Compound	Space group	Case	experimental value	Functional	Remark	Result
BaCaO2	Pnma	Y substituting for Ba, 1 in 8	-	PBE0	-	calculated widest band gap in the vicinity of the Fermi level 3.552 eV; calculated energy gap between occupied and unoccupied states 1.135 eV; net magnetic moment of the simulation cell (spin only) 1 μ_B; largest on-site spin moment 0.067 μ_B
Ti4VIr3	I4/mmm	(100) surface, 4.3 Å film	-	r2SCAN+SOC	doubtful	E_surf 2.10 J m-2
BiHgCsF6	P312, #149	-	-	PBEsol	-	formation enthalpy -2.17 eV per atom
SnZrS2Se2	C2/m, #12	Pt_Sn, 1 in 6	-	r2SCAN+D3(BJ)	-	lattice constant a 13.55 Å; cell length b 3.718 Å; cell length c 6.500 Å; average distance from the dopant site to its 6 nearest neighbors 2.504 Å; relative change in volume per atom -1.806 %
MnGe	P6/mmm, #191	(10-10) slab, 15.9 Å film	bulk MnGe (P213): band gap = 0 eV (a metal, no gap)	HISS	-	calculated VBM–CBM gap 0.00 eV
Ru4Ni3	C2/m	(001) surface, 7.6 Å film	-	PBEsol	-	electron work function 4.86 eV
bunsenite (NiO)	-	-	ordered moment = 2.2 μB (for Ni, 300 K, magnetic X-ray scattering)	r2SCAN+rVV10	not the ground state	largest on-site spin moment 1.700 μ_B
CuAl2-type Cr2B	-	-	volume = 9.67 Å³/atom (diffraction)	r2SCAN	-	V/N 9.2 Å3/atom
Y2Pt3AuGa4	P-4m2	neutral Pt vacancy (4-fold site), 30-atom cell, from the pure elements	-	SevenNet-l3i5 (machine-learned potential)	-	E_f 1.51 eV
GaV2C	R-3m, #166	(11-20) slab, 5.8 Å film	-	PBEsol	-	electron work function 3.97 eV
Ir2RuY4	R-3m, #166	neutral Y_Ir, 28-atom cell, from the pure elements	-	PBEsol	-	E_f 3.65 eV
InAu8	C2/m, #12	(1 0 0) slab, 4.3 Å film	-	HSE12s	doubtful: it includes the strain energy of another functional's geometry	E_surf 0.95 J m-2
InAl3B2As6	P1	Si substituting for B (site 1 of 2), 1 in 4	-	HSEsol	-	calculated energy gap between occupied and unoccupied states 0.000 eV
CdLu	-	(110) slab, about 13 Å thick, with In for the outermost Cd	-	HSE06	-	electron work function 3.99 eV
Ge3Si11C2	P1, #1	-	-	PBEsol	doubtful: it relaxed to a cell whose proportions differ from the given one's by over 8%	density of states within about 0.4 eV of the Fermi energy 0.129 states/eV per atom
Ti5Zr3N8	R-3m, #166	-	-	LDA	-	density of states within about 0.4 eV of the Fermi energy 0.397 states/eV per atom
TiSrSb2	R-3m, #166	-	-	PET-OMAD-S (machine-learned potential)	-	lowest zone-centre optic mode frequency (negative when imaginary) 108.6 1/cm
Al2B4As3PSb2	Cm, #8	-	-	PET-OMAD-S (machine-learned potential)	-	aggregate compressional wave velocity V_P 6.022 km/s; S-wave velocity of the polycrystalline material 3.490 km/s; Debye temperature from elastic constants 442.6 K
V2Se3	P-1	-	-	HSEsol	not the ground state	largest on-site spin moment 2.069 μ_B
NpPd2Ge2	I4/mmm	(100) surface, 8.2 Å film	-	PBEsol	-	E_surf 1.53 J m-2
Bi2Sb4Se4Te5	Cm, #8	free-standing 2D crystal, 2 layers	-	r2SCAN+D3(BJ)	-	average nearest-neighbour interatomic distance 2.891 Å; thickness t measured between outermost atomic centres 17.67 Å; average interlayer distance d 10.15 Å
V5Mo	P-3m1	neutral Mo vacancy, 36-atom cell	-	r2SCAN	-	density of states within about 0.4 eV of the Fermi energy 1.385 states/eV per atom
Al2InN3	Imm2, #44	(0 1 0) slab, 14.6 Å film	-	r2SCAN	-	valence band maximum below the vacuum level 5.92 eV
Zn7MgS5Te3	Cm, #8	-	-	r2SCAN	-	lattice constant a 27.27 Å; cell length b 4.040 Å; cell length c 6.961 Å
AlIn3As2Sb2	Pmm2, #25	neutral In_Sb (next to 4 In), 32-atom cell, from the pure elements	-	HSE06	doubtful: it includes the strain energy of another functional's geometry	E_f 1.71 eV
Co2Fe5Mn	I4/mmm, #139	neutral V_Mn, 32-atom cell	-	PBEsol	-	density of states within about 0.4 eV of the Fermi energy 0.955 states/eV per atom; spin polarisation of the electronic states near the Fermi level 14.11 %; net magnetic moment of the simulation cell (spin only) 66.31 μ_B; largest on-site spin moment 2.634 μ_B
HfCo2Si2	Fmmm, #69	-	-	N12	-	V/N 13.0 Å3/atom
Al2Ga3N3P2	R3m, #160	(11-20) slab, 6.8 Å film	-	PBEsol	-	electron affinity (EA) 4.17 eV
InAgLaSr	F-43m, #216	-	-	PBEsol	without LO-TO splitting	maximum zone-center phonon frequency (no LO-TO splitting) 124 1/cm
Os2SiGe	P21, #4	-	-	SevenNet-0 (machine-learned potential)	-	V/N 14.3 Å3/atom
CuY2Mg3	R-3m, #166	neutral V_Y, 24-atom cell, from the pure elements	-	PBEsol	-	E_f 1.70 eV
AgMgCsS2	Cmme, #67	neutral Mg_Ag, 30-atom cell	-	r2SCAN	-	net magnetic moment of the simulation cell (spin only) 1 μ_B; largest on-site spin moment 0.146 μ_B